Simulation summary

M'-YTaO$_{4}$ (P2/c, #13) / HSE06@PBE / computed direct band gap: 6.377 eV [observed: YTaO4 (C2/c): optical gap = 5.0 eV (single crystal, absorption edge from Tauc plots of polarized transmittance)]